monoclinic Ag2ZnGeS3Te (Cm) by hybrid DFT (HSE06) → theoretical minimum direct band gap 1.115 eV
tetragonal Pb6CdTe7 (lead cadmium telluride) (I4/mmm) by DFT (PBEsol) → theoretical minimum direct band gap 0.764 eV
La2Y2O4TeSe (Amm2), +1% biaxial strain in the (001) plane by hybrid DFT (HSE06) → theoretical minimum direct band gap 2.945 eV
rhombohedral ordered Mg0.8Zn0.2S (R-3m) by hybrid DFT (HSE06) → theoretical minimum direct band gap 3.328 eV
tetragonal MgAl2S4 (magnesium aluminum sulfide) (P-42m) by DFT-LDA → theoretical minimum direct band gap 2.925 eV [measured: MgAl2S4 (Pnma): band gap = 4.33 eV (single crystal, 13 K, optical absorption)]
MgGeP2 (I-42d) by M11 → theoretical minimum direct band gap 5.945 eV [measured: MgGeP2 (sphalerite, F-43m): band gap = 2.0 eV]
2H-SnS2 by sX-LDA → theoretical minimum direct band gap 2.453 eV [measured: smallest direct gap = 2.88 eV (CdI2 type (C6), direct transition, optical absorption)]
rhombohedral Sr2NBr (R3m) by DFT (r2SCAN) → theoretical minimum direct band gap 2.432 eV
rhombohedral ordered Sc0.6Al0.4N (R-3m), (0001) biaxial strain, ε = +2% by evGW0@r2SCAN → theoretical minimum direct band gap 3.075 eV
orthorhombic InGaAlP3 (indium gallium aluminum phosphide) (C2221), in the unit cell of InGaAlAs3 by DFT (PBEsol) → theoretical minimum direct band gap 0.939 eV
RbNaCd2P2 (P4mm) by DD-RSH-CAM → theoretical minimum direct band gap 0.973 eV
monoclinic BaGeAs2O8 (C2/m), (001) biaxial strain, ε = +1% by DFT-LDA → theoretical minimum direct band gap 3.153 eV
tetragonal ordered MgS0.5Te0.5 (I-42d), P = 2 GPa by evGW0@r2SCAN → theoretical minimum direct band gap 4.224 eV
chalcopyrite AgAlSe2, uniaxial [001] strain of -1% by hybrid DFT (HSE06) → theoretical minimum direct band gap 2.333 eV, strain energy 0.236 meV atom⁻¹, uniaxial stress σ (positive in tension) -0.295 GPa [measured: unstrained AgAlSe2 (I-42d): band gap = 2.55 eV]
TeO3 (R-3c), +2% uniaxial strain along [0001] by DFT (PBEsol) → theoretical minimum direct band gap 1.264 eV
orthorhombic Ba2ZnO3 (barium zinc oxide) (Pnma) by mTASK → theoretical minimum direct band gap 4.400 eV
zinc blende BAs, +5.4% shear deformation between [110] and [001] by hybrid DFT (HSE06) → theoretical minimum direct band gap 3.356 eV [measured: unstrained BAs (zinc blende, F-43m): smallest direct gap = 4.12 eV (300 K, spectroscopic ellipsometry)]
BaAu2Te2 (I4/mmm) by r2SCANh → theoretical minimum direct band gap 0.997 eV
rhombohedral ordered AlP0.6Sb0.4 (R3m) by PBEsol0 → theoretical minimum direct band gap 1.868 eV
orthorhombic Ag2GeTe2S (Cmc21) by B1WC → theoretical minimum direct band gap 0.955 eV
trigonal ordered Hf0.2Zr0.8S0.6Se1.4 (P3m1) by HSE06+D3(BJ) → theoretical minimum direct band gap 1.669 eV
chalcopyrite ZnGeP2, +3.38% shear deformation between [100] and [001] by HLE16 → theoretical minimum direct band gap 1.696 eV [measured: unstrained ZnGeP2 (I-42d): smallest direct gap = 2.34 eV (300 K, reflectance spectra)]
Sc2GaN3 (I4/mmm), +2% biaxial strain in the (001) plane by ωB97X → theoretical minimum direct band gap 6.386 eV
monoclinic Sn2PtS4Se2 (C2/m) by evGW@r2SCAN → theoretical minimum direct band gap 2.235 eV